First-principles data

crystal; space group; method; cell volume per atom [Å^3/atom]; expt.
trigonal dichromium nitride (Cr2N); P-3m1; PBEsol; 9.5; Cr2N (P-31m): volume 9.97 Å³/atom (diffraction)
triclinic Na4 O7 P2; P1; r2SCAN; 13.1; Na4 O7 P2 (P212121): volume 13.09 Å³/atom (diffraction)
MnCr2O8; Pnnm; r²SCAN+U; 13.4; -
rhombohedral Cu2 Eu3 N1 P2; R-3m; r2SCAN; 18.8; -